Simulation summary

PBEsol+D3 predicts that InGa₂N₃ in P3m1, no. 156 has a calculated largest spacing between adjacent energy levels near the Fermi level of 0.317 eV and a calculated energy gap between occupied and unoccupied states of 0.317 eV. r2SCAN0 gives ZrTiO₄(100) surface in Pmma, no. 51 (7.8 Å thin film) a calculated direct band gap of 5.593 eV. As measured, bulk ZrTiO4 (alloy, Pbcn) has a band gap of 3.65 eV (diffuse reflectance at room temperature).